{"compound": "Sc2NS", "space_group": "R-3m", "method": "r2SCAN", "volume [Å³ per atom]": 14.4}
{"compound": "cubic NiGa₂", "space_group": "Fm3̄m, no. 225", "system": "(2 1 0) face, no spin", "method": "PBEsol", "surface energy [J/m²]": 1.53}
{"compound": "orthorhombic Hf₆MoZn₅", "space_group": "Cmmm, no. 65", "method": "r2SCAN", "plasma energy in r2SCAN [eV]": 2.68, "resistivity at 300 K of a square wire 8 nm wide in r2SCAN [μΩ cm]": 58.8, "phonon-limited resistivity at 77 K by Ziman's formula in r2SCAN [μΩ cm]": 10.78, "Drude lifetime of the electrons at 300 K in r2SCAN [fs]": 11.6, "rise of the phonon-limited resistivity with temperature at 300 K in r2SCAN [% per K]": 0.352, "ratio of the highest to the lowest resistivity by direction in r2SCAN": 2.19}
{"compound": "OsB", "space_group": "P-6m2", "method": "PBEsol", "density [g/cm³]": 16.35, "energy above competing phases [meV/atom]": -10, "states at Fermi level [per eV per atom]": 0.27}
{"compound": "monoclinic Ca₂SnGeTe₄", "space_group": "Cm, no. 8", "method": "HSE06", "calculated band gap [eV]": 0.80}
{"compound": "orthorhombic Ba₂Re₂O₉", "space_group": "Pnma, no. 62", "system": "start: r²SCAN", "method": "GW (G₀W₀@r²SCAN)", "calculated band gap [eV]": 4.75}
{"compound": "LiPdGe", "space_group": "P63/mmc", "method": "r²SCAN, harmonic", "lowest optical phonon at Γ (negative if imaginary) by r2SCAN [cm⁻¹]": -7, "highest phonon at Γ without the LO shift by r2SCAN [cm⁻¹]": 421, "lowest phonon among the waves that double the cell (negative if imaginary) by r2SCAN [cm⁻¹]": 37, "top of the phonon spectrum by r2SCAN [cm⁻¹]": 434}
{"compound": "Sc2Si4O11", "space_group": "C2/c", "method": "HSE06", "calculated least direct gap [eV]": 6.94}
{"compound": "rhombohedral Ba₃Lu₂In₂O₉", "space_group": "R3, no. 146", "method": "r2SCAN", "magnetic moment [μB per atom]": 0.00}
{"compound": "monoclinic CsAsS", "space_group": "C2/m, no. 12", "system": "(1 1 1) face", "method": "r²SCAN+rVV10", "remark": "perhaps lowered by a distortion", "surface energy [J/m²]": 0.21}
{"compound": "monoclinic Li₂ThWN₄", "space_group": "Pc, no. 7", "method": "r²SCAN, of the electrons alone, at long wavelengths", "birefringence": 0.193, "refractive index": 2.408}
{"compound": "ZrTiO4", "space_group": "I41/a", "method": "r2SCAN", "remark": "without LO-TO splitting", "highest zone-center phonon [cm⁻¹]": 779, "expt.": "ZrTiO4 (alloy, Pbcn): highest zone-centre phonon 799 cm⁻¹ (Raman spectroscopy)"}
{"compound": "orthorhombic TiNb₅GeSb", "space_group": "Pmm2, no. 25", "method": "r2SCAN", "volume [Å³ per atom]": 17.6}
{"compound": "hexagonal PbDyBi₃Si₃O₁₃", "space_group": "P6₃, no. 173", "method": "r2SCAN", "formation energy [eV per atom]": -2.40}
{"compound": "orthorhombic Ca₃Au₇Sn₂Ge₂", "space_group": "Imm2, no. 44", "method": "r2SCAN", "formation energy [eV per atom]": -0.55}
{"compound": "monoclinic SrLaHfTaO₄N₂", "space_group": "P2₁, no. 4", "method": "HSE06", "formation energy [eV per atom]": -2.73}